Computed values

Compound, Space group, Method, Remark, Predicted Stokes shift ΔS of the Ce³⁺ activator [eV], Estimated PL linewidth of each Ce(III) doublet component at T = 300 K [meV]
F1 K1 O10 Si4 Sr2, P2_1/c, an estimate of Ce³⁺'s light (r²SCAN+U ΔSCF and a learned potential's force constants), -, 0.23, 192
Ba1 Br2 O6, Fdd2, an estimate of Ce³⁺'s light (PBEsol ΔSCF and a learned potential's force constants), -, 1.07, 443
K3GdF6, P21/c, an estimate of Ce³⁺'s light (PBEsol ΔSCF and a learned potential's force constants), -, 0.16, 163
paraelectric LaGeBO5, -, an estimate of Ce³⁺'s light (r²SCAN+U ΔSCF and a learned potential's force constants), -, 0.55, 296
N-melilite (Y2Si3O3N4), -, an estimate of Ce³⁺'s light (r²SCAN+U ΔSCF and a learned potential's force constants), -, 0.23, 208
Ca2 Hf1 O4, Pbam, an estimate of Ce³⁺'s light (PBEsol ΔSCF and a learned potential's force constants), -, 0.27, 224
Ba1 H1 I1, P4/nmm, an estimate of Ce³⁺'s light (r²SCAN+U ΔSCF and a learned potential's force constants), -, 0.57, 334
O3 Y2, R-3, an estimate of Ce³⁺'s light (PBEsol ΔSCF and a learned potential's force constants), -, 0.22, 200
SrSeO3, P21/m, an estimate of Ce³⁺'s light (r²SCAN+U ΔSCF and a learned potential's force constants), -, 0.47, 271
Be1 Ca1 O5 Y2, P2_1/c, an estimate of Ce³⁺'s light (r²SCAN+U ΔSCF and a learned potential's force constants), -, 0.69, 335
Ba1 S3 Sr1 Zn1, Pnma, an estimate of Ce³⁺'s light (PBEsol ΔSCF and a learned potential's force constants), -, 0.23, 189
Ca3HfSi2O9, P21/c, an estimate of Ce³⁺'s light (PBEsol ΔSCF and a learned potential's force constants), -, 0.20, 182
calcite CaCO3, R-3c, an estimate of Ce³⁺'s light (r²SCAN+U ΔSCF and a learned potential's force constants), -, 0.25, 204
Al5 La9 Se21, R3, an estimate of Ce³⁺'s light (PBEsol ΔSCF and a learned potential's force constants), -, 0.22, 180
Al2 Lu4 O9, P2_1/c, an estimate of Ce³⁺'s light (r²SCAN+U ΔSCF and a learned potential's force constants), -, 0.20, 186
Ba1 O3, Aea2, an estimate of Ce³⁺'s light (PBEsol ΔSCF and a learned potential's force constants), -, 1.27, 486
Ga2 Gd4 O9, P2_1/c, an estimate of Ce³⁺'s light (PBEsol ΔSCF and a learned potential's force constants), -, 0.29, 230
Sr2La2O5, Cmce, an estimate of Ce³⁺'s light (r²SCAN+U ΔSCF and a learned potential's force constants), -, 0.30, 230
Gd1 O2 Rb1, R-3m, an estimate of Ce³⁺'s light (PBEsol ΔSCF and a learned potential's force constants), -, 0.28, 228
Ga2 N4 Sr3, Pnna, an estimate of Ce³⁺'s light (r²SCAN+U ΔSCF and a learned potential's force constants), -, 0.26, 206
F5 Sr1 Y1, C2/c, an estimate of Ce³⁺'s light (r²SCAN+U ΔSCF and a learned potential's force constants), -, 0.30, 222
Al2 Ca1 S2 Se2, Fddd, an estimate of Ce³⁺'s light (r²SCAN+U ΔSCF and a learned potential's force constants), -, 0.08, 111
Ba3 O9 Sb2 Sr1, P6_3/m, an estimate of Ce³⁺'s light (r²SCAN+U ΔSCF and a learned potential's force constants), -, 0.36, 266
Ca3Al2O6, P21, an estimate of Ce³⁺'s light (PBEsol ΔSCF and a learned potential's force constants), in a strongly distorted host, 0.42, 270